Computed values

When ThRu2B2 (space group Fddd) is calculated with r²SCAN, the compression modulus is 203 GPa.
When α-GeTe (space group R3m) is calculated with r2SCAN+rVV10, the compression modulus is 37 GPa. When GeTe (R3m) is measured, the bulk modulus is 49.9 GPa.
When V3SiN (space group Cmcm) is calculated with r²SCAN, the compression modulus is 237 GPa.
We ran r²SCAN on NaNi2Al (space group P63/mmc) and found that its compression modulus is 47 GPa.
When CaB5O7F3 (space group Cmc21) is calculated with r²SCAN, the compression modulus is 49 GPa.
We ran r²SCAN on ScRh16Pt7 (space group Cm) and found that its compression modulus is 265 GPa.
We ran LDA on Zn15BeO16 (space group Cm) and found that its compression modulus is 164 GPa.
We ran r²SCAN on CuGePS (space group R3m) and found that its compression modulus is 87 GPa.
We ran r²SCAN on KTeS3 (space group P-1) and found that its compression modulus is 13 GPa.
We ran r²SCAN on Ta5Nb4 (space group Fmmm) and found that its compression modulus is 191 GPa.
We ran r²SCAN on NiIr3 (space group I4/mmm) and found that its compression modulus is 330 GPa.
When Ca2SnO4 (space group Pbam) is calculated with r²SCAN, the compression modulus is 132 GPa. In experiments on it, the bulk modulus is 125 GPa (orthorhombic Pb2PtO4-type, 300 K, high-pressure synchrotron powder XRD).
When ZrPd6Au5 (space group Cmmm) is calculated with r²SCAN, the compression modulus is 169 GPa.
We ran r²SCAN on BaSrCuSi (space group R3m) and found that its compression modulus is 20 GPa.
When ZrFe4Al8 (space group I4/mmm) is calculated with r²SCAN, the compression modulus is 129 GPa.
When Ti4BN2 (space group C2/m) is calculated with r²SCAN, the compression modulus is 188 GPa.
We ran r²SCAN on Fe7Al (space group P4/mmm) and found that its compression modulus is 166 GPa.
When La2Zn5Al (space group Cmcm) is calculated with r²SCAN, the compression modulus is 68 GPa.
We ran r²SCAN on Ca2Zn17 (space group R-3m) and found that its compression modulus is 80 GPa.
When Sc4InN3 (space group P63/mmc) is calculated with r²SCAN, the compression modulus is 143 GPa.
When BaNb2O6 (space group Pbam) is calculated with r²SCAN, the compression modulus is 129 GPa.
When NbSe2 (space group C2/m) is calculated with r2SCAN+rVV10, the compression modulus is 43 GPa. Experimentally, NbSe2 (P63/mmc) has a bulk modulus of 41 GPa.
We ran r2SCAN+U on PtVO4 (space group I41md) and found that its compression modulus is 262 GPa.
We ran r²SCAN on Bi7Ta3O18 (space group C2/m) and found that its compression modulus is 85 GPa.